monoclinic MoTe2: calculated and measured properties

### Density
| source | value | notes |
|---|---|---|
| measured | 7.67 g/cm³ | β, monoclinic |
| vdW-DF3-opt2 | 7.66 g/cm³ | calculated |
| r2SCAN+rVV10 | 7.46 g/cm³ | calculated |
| PBE+D3(BJ) | 8.018 g/cm³ | calculated |
| rev-vdW-DF2 | 7.626 g/cm³ | calculated |
| r2SCAN+D3(BJ) | 7.56 g/cm³ | calculated |
| r2SCAN+D4 | 7.39 g/cm³ | calculated |
| vdW-DF-cx | 7.82 g/cm³ | calculated |

### Bulk modulus
| source | value | notes |
|---|---|---|
| measured | 24 GPa | 1T' monoclinic, high-pressure XRD equation of state |
| r2SCAN+rVV10 | 39.7 GPa | calculated |
| r2SCAN+D4 | 37 GPa | calculated |

### Formation energy
| source | value | notes |
|---|---|---|
| measured | -84 kJ/mol, or -0.2902 eV/atom | formation enthalpy, powder, 298.15 K, quoted from O'Hare and Hope |
| HSE06+D3(BJ) | -0.315 eV/atom | calculated |
| rev-vdW-DF2 | -0.242 eV/atom | calculated |
| vdW-DF-cx | -0.25 eV/atom | calculated |
| PBE+D3(BJ) | -0.249 eV/atom | calculated |
| r2SCAN+D4 | -0.297 eV/atom | calculated |
| rVV10 | -0.172 eV/atom | calculated |
| r2SCAN+rVV10 | -0.291 eV/atom | calculated |
| r2SCAN+D3(BJ) | -0.288 eV/atom | calculated |
| vdW-DF3-opt2 | -0.242 eV/atom | calculated |